Calculated properties

compound	symmetry	functional	average volume per atom [Å³ per atom]	measured
hexagonal La2O2S	P-3m1	r²SCAN	19.8	volume 19.70 Å³/atom (diffraction)